Calculated properties

| formula | symmetry | case | experiment | method | result |
|---|---|---|---|---|---|
| Cd3AsCl3 | Pm | - | - | GGA-PBEsol | lowest zone-centre optic mode frequency (negative when imaginary) 31.94 1/cm |
| trigonal B2NAs | No. 156 | at the lattice parameters of B2NP | - | LDA | calculated band-gap energy 0.0 eV |
| MnFe4Co4Ni | P4mm | - | - | PET-OMat-S (machine-learned potential) | arithmetic mean of the Voigt and Reuss shear moduli 56.20 GPa; E_Hill 147.8 GPa; elastic constant C11 237.5 GPa; elastic constant C12 29.27 GPa; elastic constant C13 120.9 GPa; elastic constant C33 188.9 GPa |
| orthorhombic Na2UO4 (sodium monouranate) | No. 55 | - | Na2UO4 (Pccn): volume 14.49 Å³/atom (diffraction) | r²SCAN | average volume per atom 14 Å^3/atom |
| orthorhombic GdY2Zn6Al6 | No. 69 | - | - | HSE | average volume per atom 19 Å^3/atom |
| rhombohedral Fe2NiB3 | No. 155 | - | - | GGA-PBEsol | lowest zone-centre optic mode frequency (negative when imaginary) 201.5 1/cm |
| cubic MnCo7 | No. 229 | - | - | HSE | formation energy -0.3 eV/atom |
| SrCuSb | P63/mmc | on the lattice of CaCuSb | - | vdW-DF-cx | calculated band-gap energy 0.0 eV |
| chalcopyrite copper aluminum sulfide | - | - | refractive index 2.4 (chalcopyrite) | HSE06+BSE | refractive index at λ = 589 nm from the Bethe–Salpeter equation 2.558 |
| tetragonal Hf2CoN2 | No. 139 | - | - | PBEsol+DMFT | max. long-lived d moment (PM state) 0.388 μ_B; maximum instantaneous local moment of a d shell 1.406 μ_B; mass enhancement m*/m 1.736 |
| monoclinic Ir2Co2PdAl5 | No. 12 | - | - | PET-OMat-S (machine-learned potential) | average volume per atom 13 Å^3/atom |
| CrNiAl2 | P4/mmm | - | - | PBEsol+DMFT | max. long-lived d moment (PM state) 2.402 μ_B; maximum instantaneous local moment of a d shell 2.947 μ_B |